BaAgPTe4 (I-4)
functional: SevenNet-0 (machine-learned potential)
remark: doubtful: it relaxed to a cell whose proportions differ from the given one's by over 8%
V/N: 38 Å3/atom

alpha2-trititanium aluminide, biaxially strained by -2.4% in the (10-10) plane
functional: HSE06
V/N: 16 Å3/atom
expt.: unstrained Ti3Al (P63/mmc): volume = 16.72 Å³/atom (300 K, diffraction)

CuMo8 (I4/mmm, No. 139)
functional: HSE06
V/N: 15 Å3/atom

Sn2Cd2Se3Te (C2/m, No. 12), P = 1.5 GPa
functional: r2SCAN
V/N: 26 Å3/atom

Ba2CuAsBi (Cmc21)
functional: r2SCAN
V/N: 33 Å3/atom

Cr3Rh7 (C2/m, No. 12)
functional: SevenNet-0 (machine-learned potential)
remark: not the ground state
V/N: 14 Å3/atom

Y2InAlN4 (C2/m, No. 12)
functional: r2SCAN
V/N: 13 Å3/atom

Na2TeF6 (P-31m, No. 162), P-31m ordering, 33% unlike pairs
functional: MS2
V/N: 12 Å3/atom

RuPtAg2Al4 (P4mm)
functional: PBEsol
V/N: 15 Å3/atom

HfNiGa (P-62m), -1.5% biaxial strain in the (0001) plane
functional: r2SCAN
V/N: 15 Å3/atom

NiPdAuZn3 (I4/mmm, No. 139), biaxially strained by +1.5% in the (110) plane
functional: HSE06
V/N: 14 Å3/atom

VRuCoGa (P4mm, No. 99)
functional: PBEsol
V/N: 12 Å3/atom

Mg3HfAu4 (P4/mmm, No. 123)
functional: r2SCAN
V/N: 18 Å3/atom

Ni3PdSn3 (Cm)
functional: HSE12s
V/N: 16 Å3/atom

CaFeIrGe2 (F222, No. 22), I-4m2 ordering
functional: r2SCAN
V/N: 18 Å3/atom

Hf2ZrSe4Te2 (Cm, No. 8), P = 2 GPa
functional: rev-vdW-DF2
V/N: 25 Å3/atom